Computed values

DFT (r2SCAN) predicts that fcc Ru has an average volume per atom of 13.6 Å³/atom. Experimentally, Ru (P63/mmc) has a volume of 13.57 Å³/atom (diffraction).